hybrid DFT (HSE06) gives CsPrBr4 (space group P4/nbm) (remark: 4f levels left out) a computed smallest direct band-gap energy E_g,dir of 3.75 eV.
hybrid DFT (HSE06) predicts that CuIn3P2Te2 (space group P-4m2) has a computed smallest direct band-gap energy E_g,dir of 0.81 eV and a computed band-gap energy (incl. SOC) of 0.63 eV.
hybrid DFT (HSE06) predicts that Li2H4TeO6 (space group C2/m) has a computed smallest direct band-gap energy E_g,dir of 4.99 eV.
hybrid DFT (HSE06) predicts that Pb3SnTe4 (space group Pmm2) has a computed smallest direct band-gap energy E_g,dir of 0.70 eV.
r2SCAN+U gives Fe8MoO3(PO4)(P2O7)3 (space group P1) a computed smallest direct band-gap energy E_g,dir of 1.39 eV and a computed band-gap energy (incl. SOC) of 1.38 eV.
hybrid DFT (HSE06) predicts that LaCeTiO5 (space group P21/m) has a computed smallest direct band-gap energy E_g,dir of 2.28 eV.
HSEsol predicts that LiP3H2 (space group Cc) has a computed smallest direct band-gap energy E_g,dir of 2.71 eV, a density of 1.72 g/cm^3 and an E_hull (compound itself excluded from the hull) of 33 meV atom⁻¹.
In experiments on MgGeN2 (Pna21), the band gap is 4.28 eV (film, optical transmittance). hybrid DFT (HSE06) predicts that MgGeN2 (space group I-42d) has a computed smallest direct band-gap energy E_g,dir of 3.93 eV.
hybrid DFT (HSE06) gives LiCu3ZnSi2S7 (space group P1) a computed smallest direct band-gap energy E_g,dir of 3.01 eV, a density of 3.52 g/cm^3 and an E_hull (compound itself excluded from the hull) of 5 meV atom⁻¹.
Experimentally, GaSb (F-43m) has a band gap of 0.7 eV (cubic, 300 K). hybrid DFT (HSE06) gives cubic gallium(III) antimonide a computed smallest direct band-gap energy E_g,dir of 0.86 eV.
r2SCANh predicts that Ga2Si2O7 (space group P2_1/c) has a computed smallest direct band-gap energy E_g,dir of 5.28 eV, a density of 4.32 g/cm^3 and an E_hull (compound itself excluded from the hull) of 48 meV atom⁻¹.
hybrid DFT (HSE06) gives Y2Zr5O13 (space group P-1) a computed smallest direct band-gap energy E_g,dir of 5.64 eV and a computed band-gap energy (incl. SOC) of 5.57 eV.
r2SCAN+rVV10 gives LaGaF (space group R-3m) a computed smallest direct band-gap energy E_g,dir of 0.99 eV and a computed band-gap energy (incl. SOC) of 0.38 eV.
hybrid DFT (HSE06) predicts that Cs3BiO (space group Cm) has a computed smallest direct band-gap energy E_g,dir of 1.44 eV.
hybrid DFT (HSE06) gives Ba3SiTeSe4 (space group I4/mcm) a computed smallest direct band-gap energy E_g,dir of 2.22 eV.
hybrid DFT (HSE06) predicts that Cd5O2(PO4)2 (space group P2_1/c) has a computed smallest direct band-gap energy E_g,dir of 3.21 eV and a computed band-gap energy (incl. SOC) of 3.11 eV.